Simulation summary

## tetragonal WSi2 in I4/mmm, (110) surface, 6.8 Å film
DFT-PBEsol results
electron work function: 4.43 eV
experimental value: WSi2 (I4/mmm): work function = 4.62 eV

## W3Ge2Si4 in #12, (010) surface, film 6.9 angstroms in thickness
PW91 results
electron work function: 4.27 eV

## ReSTe in #216, (001) surface, film 10.0 angstroms in thickness
DFT-PBEsol results
electron work function: 4.67 eV

## TaSiAs in #129, (100) surface, film 3.5 angstroms in thickness
DFT (LDA) results
electron work function: 5.03 eV

## RuGe in #221, (110) surface, film 12.7 angstroms in thickness
rev-vdW-DF2 results
electron work function: 5.11 eV

## PdCoSi2 in #4, (001) surface, film 14.0 angstroms in thickness
DFT-PBE results
electron work function: 4.83 eV

## HfRh3 in Pm-3m, (111) surface, 9.1 Å film
DFT-PBE results
electron work function: 4.59 eV

## 4H-silver in #194, (0001) surface, film 4.7 angstroms in thickness
DFT (LDA) results
remark: doubtful: the k-mesh, or the interpolation on it, may be too coarse
electron work function: 5.04 eV
experimental value: Ag (Fm-3m): work function = 4.6 eV (electrode layer, UPS)

## W2MoSi6 in Fmmm, (001) surface, 6.8 Å film
DFT-PBE results
electron work function: 4.29 eV

## RhCo in P-6m2, (11-20) surface, 4.0 Å film
revPBE results
electron work function: 3.97 eV

## Al2MnCu in P4/mmm, (110) surface, 7.9 Å film
DFT-r2SCAN results
electron work function: 4.68 eV

## ZrSi2-type hafnium disilicide, (001) surface, film 9.1 angstroms in thickness
DFT-r2SCAN results
electron work function: 4.42 eV
experimental value: HfSi2 (Cmcm): work function = 4.51 eV (298 K)

## Ag2Cd in Immm, (100) surface, 9.1 Å film
optB88-vdW results
electron work function: 4.06 eV

## FeB-type titanium monosilicide, (001) surface, film 10.0 angstroms in thickness
DFT-PBE results
electron work function: 4.08 eV

## antimony, (10-11)-oriented film, ca. 11 Å thick, outermost antimony exchanged for bismuth
RPBE results
remark: doubtful: a label or description may not fit the structure that was computed
electron work function: 3.62 eV

## Co4Ir in #12, (001) surface, film 16.1 angstroms in thickness
DFT-PBE results
electron work function: 4.40 eV

## MnP-type nickel monosilicide in #62, (001) surface, film 8.3 angstroms in thickness
DFT-PBE results
electron work function: 4.32 eV
experimental value: NiSi (Pnma): work function = 4.84 eV

## hcp Tc in P63/mmc, (10-10) surface, 11.8 Å film
DFT-PBE results
electron work function: 4.53 eV
experimental value: Tc (P63/mmc): work function = 4.58 eV (polycrystal)

## orthorhombic ruthenium diboride, (100) surface, film 11.4 angstroms in thickness
DFT-r2SCAN results
electron work function: 5.04 eV

## SnNi2Sc2 in #127, (100) surface, film 7.1 angstroms in thickness
DFT-r2SCAN results
electron work function: 3.44 eV

## rock-salt NbC in Fm-3m, (001) surface, 11.1 Å film
RPBE results
electron work function: 3.49 eV
experimental value: NbC (Fm-3m): work function = 4.1 eV

## BiSbSTe2 in #160, isolated sheet, N = 3 layers
revPBE+D3 results
remark: doubtful
electron work function: 6.12 eV

## NbSi2, (0001) film, about 13 Å thick, with Ta for the outermost Nb
SCAN results
electron work function: 4.30 eV

## Ni3Fe2, (100)-oriented film, t_film ≈ 7 Å, surface ∥ parent {211}_cubic, outermost Ni → Pt
DFT-PBE results
electron work function: 4.90 eV